Calculated properties

According to r2SCAN+U+rVV10, 1T-VCl₂ has a V spin magnetic moment m_s of 2.47 Bohr magnetons.
At the r2SCAN+D4 level, monoclinic ZnWO₄ in No. 13 shows an isotropic modulus of rigidity of 58.3 GPa, an orientation-averaged Young's modulus of 156 GPa, a ν (polycrystalline) of 0.343, a C11 of 248 GPa, a C12 of 117 GPa and a C13 of 128 GPa.
According to LAK, siderite (FeCO₃) has a unit-cell edge length a of 4.715 Å and a c lattice constant of 15.449 Å. As measured, it has a = 4.72, c = 15.46 Å (siderite, about 95% FeCO3).
According to BLYP, PbO-type FeTe (remark: it relaxed far from the starting structure) has a unit-cell edge length a of 4.030 Å and a c lattice constant of 14.272 Å. In the lab, FeTe (P4/nmm) shows a = 3.81, c = 6.276 Å (powder X-ray diffraction).
According to r2SCAN+U+rVV10, orthorhombic MoI₂ in No. 64 has a unit-cell edge length a of 15.809 Å, a b-axis lattice constant of 12.660 Å and a c lattice constant of 12.659 Å. In the lab, it shows a = 15.803, b = 12.562, c = 12.562 Å (diffraction, on the paper's own axes).
According to PBE+D3, rutile-type FeF₂ (remark: D3 may have made this false) has a Fe spin magnetic moment m_s of 3.30 Bohr magnetons. In experiments on it, the ordered moment is 4.05 μB (rutile, powder, for Fe, neutron diffraction).
According to rev-vdW-DF2, L12-ordered CrPt₃ has a net spin moment of 0.7 μB/atom. In experiments on CrPt3 (Pm-3m), the net moment is 0.63 μB/atom (from the magnetisation, on an annealed alloy).
At the DFT (PBEsol) level, orthorhombic CsPbBr3 in Pnma shows an E_f of -1.3 eV per atom.
According to r2SCANh, orthorhombic Mg₃(BO₃)₂ in No. 58 (remark: of the electrons alone, at long wavelengths) has a real part of the refractive index of 1.64 and a birefringence of 0.0183. Experiment gives it a refractive index of 1.673 (kotoite, at 589 nm, greatest principal value).
According to OFR2, c-Zr₃N₄ in No. 220 has a unit-cell edge length a of 6.735 Å. In the lab, it shows a = 6.74 Å (cubic (c-Zr3N4)).
According to DFT (PBE), rhombohedral NaInSe₂ in No. 166 has a unit-cell edge length a of 4.039 Å and a c lattice constant of 21.173 Å. In experiments on it, a = 3.972, c = 20.89 Å (diffraction).
At the PBE+U level, orthorhombic HoFeO₃ (remark: in its own antiferromagnetic order; 4f moments left out) shows a net spin moment of 0.0 μB/atom. In the lab, it shows a saturation moment per atom of 0.0082 μB (orthoferrite, in a saturating field, weak ferromagnetic moment of canted antiferromagnet).
According to revTPSS, Ca3Al2Si3O12 in Ia-3d has an E_f of -3.1 eV per atom. Measurements on Ca3Al2Si3O12 (Ia-3d) find a formation enthalpy of -3.4442 eV/atom (grossular, 298 K).
At the RPBE level, antifluorite Li₂S shows a calculated minimum direct band gap of 4.22 eV.
According to PBE+U, hexagonal Zn₂Mo₃O₈ in No. 186 has a V/N of 11 Å^3/atom. In the lab, it shows a volume of 11.03 Å³/atom (293 K, diffraction).
At the vdW-DF3-opt2 level, cubic GaMo₄S₈ in No. 216 shows a Mo spin magnetic moment m_s of 0.15 Bohr magnetons.